CdBr$_2$ (space group #166); HSE06+D3; lattice parameter a: 4.020 Å; length of lattice vector c: 38.55 Å; volumetric mass density: 5.027 g/cm^3; mean NN distance: 2.792 Å; mean interlayer distance: 6.425 Å; vs observed: CdBr2 (hexagonal): density = 5.19 g/cm³ (298 K)
Hf2Cr3Si (space group P63/mmc), Ge substituting for Si, 25% Ge; r2SCAN meta-GGA; lattice parameter a: 4.966 Å; length of lattice vector c: 8.260 Å; average distance from the dopant site to its 6 nearest neighbors: 2.572 Å; relative change in volume per atom: 0.625 %
Ti$_4$Al$_7$Ge (space group #5), dopant pair: middle; r2SCAN meta-GGA; lattice parameter a: 5.567 Å; unit cell dimension b: 24.23 Å; length of lattice vector c: 5.567 Å; minimum Ge–Ge separation: 3.869 Å
ZnSe (space group Cm), Cu substituting for Zn (site 3 of 6), 1 in 18; r2SCAN meta-GGA; lattice parameter a: 6.920 Å; unit cell dimension b: 3.996 Å; length of lattice vector c: 19.75 Å; average distance from the dopant site to its 4 nearest neighbors: 2.404 Å; relative change in volume per atom: -0.628 %
In$_2$GaAlAs$_4$ (space group #115), phosphorus on the arsenic site (PAs) (next to 2 Ga and 2 In), on 1 of 16 sublattice sites; r2SCAN meta-GGA; lattice parameter a: 4.148 Å; length of lattice vector c: 11.78 Å; average distance from the dopant site to its 4 nearest neighbors: 2.487 Å; relative change in volume per atom: -0.676 %
ScRh3B (space group Pm-3m); r2SCAN meta-GGA; lattice parameter a: 4.092 Å; vs observed: a = 4.078 Å (diffraction)
GdNbO$_4$ (space group #141); DFT (PBEsol); lattice parameter a: 7.309 Å; length of lattice vector c: 6.647 Å; volumetric mass density: 5.876 g/cm^3; mean NN distance: 1.920 Å; mean Gd–neighbor distance (8 nearest neighbors): 2.421 Å
Au4In3Sb (space group Pmm2), Hg substituting for Au (next to 2 Au, 3 In and 4 Sb), 25% Hg; r2SCAN meta-GGA; lattice parameter a: 4.032 Å; unit cell dimension b: 4.130 Å; length of lattice vector c: 10.86 Å; average distance from the dopant site to its 9 nearest neighbors: 3.070 Å; relative change in volume per atom: 5.109 %
Fe2Pt2Ni5 (space group C2/m); DFT (PBEsol); lattice parameter a: 13.11 Å; unit cell dimension b: 2.598 Å; length of lattice vector c: 6.819 Å; volumetric mass density: 12.41 g/cm^3; mean NN distance: 2.459 Å; conventional unit cell angle β: 113.6 deg
delafossite AgInO$_2$, antimony on the indium site (SbIn), x_Sb = 14.3%; r2SCAN meta-GGA; lattice parameter a: 3.304 Å; length of lattice vector c: 19.09 Å; average distance from the dopant site to its 6 nearest neighbors: 2.181 Å; relative change in volume per atom: 1.930 %
Bi$_2$S$_2$Se, 2D form; r2SCAN meta-GGA; lattice parameter a: 4.078 Å; vertical height h between the lowest and highest atoms: 6.761 Å
wurtzite InP (space group P63mc), Ag substituting for In, 1 in 24; r2SCAN meta-GGA; lattice parameter a: 4.159 Å; length of lattice vector c: 6.837 Å; average distance from the dopant site to its 4 nearest neighbors: 2.478 Å; relative change in volume per atom: -0.551 %
TaAg$_2$ (space group #191); r2SCAN meta-GGA; lattice parameter a: 4.674 Å; length of lattice vector c: 2.702 Å; volumetric mass density: 12.88 g/cm^3; mean NN distance: 2.700 Å; mean Ta–neighbor distance (14 nearest neighbors): 2.973 Å
Pt7PdGe3Si5 (space group Pm); r2SCAN meta-GGA; lattice parameter a: 8.297 Å; unit cell dimension b: 3.616 Å; length of lattice vector c: 8.312 Å
Si$_5$C$_3$ (space group #156); r2SCAN meta-GGA; lattice parameter a: 3.194 Å; length of lattice vector c: 11.06 Å
Mo$_2$CrRuN$_4$ (space group #156); r2SCAN meta-GGA; lattice parameter a: 2.806 Å; length of lattice vector c: 11.10 Å
LaYRu$_2$Si$_2$ (space group #99), gadolinium on the yttrium site (GdY), on 1 of 4 sublattice sites; DFT (PBEsol); lattice parameter a: 4.187 Å; length of lattice vector c: 6.790 Å; average distance from the dopant site to its 10 nearest neighbors: 3.095 Å; relative change in volume per atom: 0.182 %
ScZr$_3$Ru$_4$ (space group #166); r2SCAN meta-GGA; lattice parameter a: 4.589 Å; length of lattice vector c: 22.47 Å
Ni$_2$VS$_4$ (space group #74); DFT (PBEsol); lattice parameter a: 6.409 Å; unit cell dimension b: 6.895 Å; length of lattice vector c: 9.475 Å
Bi$_2$Ge$_2$O$_7$ (space group #12); HSE06 hybrid DFT; lattice parameter a: 7.279 Å; unit cell dimension b: 9.306 Å; length of lattice vector c: 4.927 Å; volumetric mass density: 6.827 g/cm^3; mean NN distance: 1.846 Å; conventional unit cell angle β: 100.2 deg
Zn$_8$Ge$_8$SiAs$_{15}$ (space group #5); r2SCAN meta-GGA; lattice parameter a: 11.30 Å; unit cell dimension b: 11.32 Å; length of lattice vector c: 12.55 Å
HfZrTa$_2$Se$_8$ (space group #12); r2SCAN+D3(BJ); lattice parameter a: 13.96 Å; unit cell dimension b: 3.607 Å; length of lattice vector c: 12.57 Å; volumetric mass density: 7.435 g/cm^3; mean NN distance: 2.606 Å; conventional unit cell angle β: 116.9 deg
AsO$_2$, 2D form; r2SCAN meta-GGA; lattice parameter a: 5.287 Å; unit cell dimension b: 7.276 Å; vertical height h between the lowest and highest atoms: 5.570 Å
Nb$_2$Se (space group #129); r2SCAN+D3(BJ); lattice parameter a: 3.379 Å; length of lattice vector c: 9.827 Å; volumetric mass density: 7.839 g/cm^3; mean NN distance: 2.709 Å; mean interlayer distance: 9.827 Å